Simulation summary

compound  symmetry  system  method  remark  result  experiment
LuBSe3  R-3c  -  WC  -  hole eff. mass (directional harmonic avg.) 0.457 m_0  -
CaAl2Si2-type BaCd2As2  -  -  PET-OMAD-S (machine-learned potential)  -  G_Hill 26.00 GPa; isotropic Young's modulus in the Voigt–Reuss–Hill (VRH) scheme 65.85 GPa; elastic stiffness c11 88.88 GPa; elastic stiffness c12 28.24 GPa; elastic stiffness c13 28.63 GPa; elastic stiffness c33 75.32 GPa  -
Ir3 Pd1  Pm-3m  -  PET-OMAD-S (machine-learned potential)  -  atomic volume 14.1 A^3/atom  -
I1 Li1  Fm-3m  -  SCAN  -  enthalpy of formation -1.48 eV atom⁻¹  formation enthalpy -270.3 kJ/mol (cubic, 298 K)
Ag1 La1 Pb2  P4/nmm  -  PET-OMAD-S (machine-learned potential)  without LO-TO splitting  maximum zone-center phonon frequency (no LO-TO splitting) 125 cm⁻¹  -
fcc Li  -  -  r²SCAN  -  electron-phonon interaction constant lambda 0.371; electronic MFP λe (T = 300 K) 11.87 nm  Li (phase not stated): electron–phonon coupling constant 0.41 (empirical, from tunnelling, Tc and specific heat)
Pt2 Si1  I4/mmm  at 3 GPa  PBE  -  electronic DOS in a window of about ±0.2 eV centered on the Fermi energy 0.247 states/eV per atom; mean carrier speed at the Fermi energy 10.50 10⁵ m/s  -
C2 Mo1 Si1  P63mc  -  MS2  doubtful: it includes the strain energy of another functional's geometry  enthalpy of formation 0.39 eV atom⁻¹  -
wurtzite ZnS  P63mc  +3% biaxial strain in the (0001) plane, other dimensions held  GLLB-SC  -  electron effective mass 0.20 m_0  unstrained ZnS (P63mc): electron mass 0.28 m_e (experimental value quoted from Madelung's 1992 compilation)
Ni1 Zr2  I4/mcm  -  PBEsol  -  ρph(300 K) in the ab plane 62.78 μΩ·cm; ρph(300 K) along c 72.34 μΩ·cm; electron-phonon interaction constant lambda 0.725; electronic MFP λe (T = 300 K) 2.301 nm  -
hcp Y  -  -  PET-OMat-S (machine-learned potential)  -  atomic volume 32.9 A^3/atom  volume 33.79 Å³/atom (diffraction)
B2 N1 P1  P-4m2  -  PET-MAD-S 1.6 (machine-learned potential)  without LO-TO splitting  maximum zone-center phonon frequency (no LO-TO splitting) 932 cm⁻¹  -